crystal & symmetry & system & experimental value & theory & remark & result \\
\hline
(1 0 0) SrPdIn$_4$ surface & P2$_1$/m & 13.2 Å film & - & DFT-r2SCAN & - & surface energy 0.78 J/m2 \\
(1 1 0) SiN$_2$ surface & Pa$\bar{3}$ & 7.9 Å film & - & DFT-HSE06 & - & mean distance to the nearest neighbour 1.582 Å; distance between the film's outermost nuclei 7.803 Å; shortest distance between two atoms 1.436 Å \\
Ga$_4$AlSb$_5$ & F222 & - & - & HISS & - & density of states within about 0.4 eV of the Fermi level 0.325 states/eV per atom \\
RhCo$_5$Pt$_2$ & I4/mmm & neutral antisite Rh on the Co sublattice (RhCo) (next to 6 Co, 4 Pt and 2 Rh), 32-atom cell, from the pure elements & - & DFT-PBEsol & - & defect formation energy 0.10 eV \\
CdZn2STe2 & C222 & neutral Cd-on-Zn antisite, 24-atom cell & - & DFT-HSE06 & - & calculated widest gap near the Fermi level 0.678 eV; calculated gap between filled and empty levels 0.678 eV \\
PdZn$_3$ & I4/mmm & - & - & DFT-r2SCAN & - & density of states within about 0.2 eV of the Fermi level 0.297 states/eV per atom \\
(1 0 1) Ta$_5$Pd surface & P4/mmm & 12.4 Å film & - & SevenNet-0 (machine-learned potential) & - & surface energy 2.49 J/m2 \\
(1 1 0) SrMg$_2$Y surface & P4/mmm & 8.4 Å film & - & TASK & - & density of states within about 0.2 eV of the Fermi level 1.119 states/eV per atom \\
CaPSe$_3$ & P2$_1$/c & - & volume 24.90 Å³/atom (diffraction) & DFT-PBEsol & - & volume 24.0 Å³/atom \\
BaLaBi & I4/mmm & (100) surface, 4.9 Å film & - & DFT-PBEsol & - & surface energy 0.65 J/m2 \\
V5S4 & I4/m & (101) surface, 11.8 Å film & - & r2SCAN+D3(BJ)-ATM & - & surface energy 1.91 J/m2 \\
Ba$_2$Sc$_2$Sb$_2$P & I4/mmm & - & - & DFT-PBEsol & - & elastic constant C33 82.50 GPa; elastic constant C44 13.65 GPa; Poisson's ratio (Hill average) 0.253; longitudinal speed of sound in a polycrystal 4.036 km/s; transverse speed of sound in a polycrystal 2.322 km/s; elastic Debye temperature 246.7 K \\
BaP$_2$O$_4$H$_4$ & P2/c & - & - & HSE06+D3(BJ) & - & calculated widest gap near the Fermi level 6.525 eV; calculated gap between filled and empty levels 6.525 eV \\
Mg$_3$Ag$_7$Ga$_2$ & I4/mmm & - & - & DFT-r2SCAN & - & lattice constant a 4.308 Å; lattice constant c 22.27 Å \\
beta-gallium(II) sulfide & - & Zn dopant on a S site (ZnS), 1 in 16 & - & BEEF-vdW & doubtful: it includes the strain energy of another functional's geometry & substitution energy 3.42 eV \\
zinc-blende ZnS & F$\bar{4}$3m & Sc dopant on a Zn site (ScZn), 1 in 27 & - & DFT (LDA) & doubtful: the moment doesn't fit the electron count, so bands are partly filled on this k-mesh & net spin moment of the cell 0.750 μB; largest spin moment on one atom 0.413 μB \\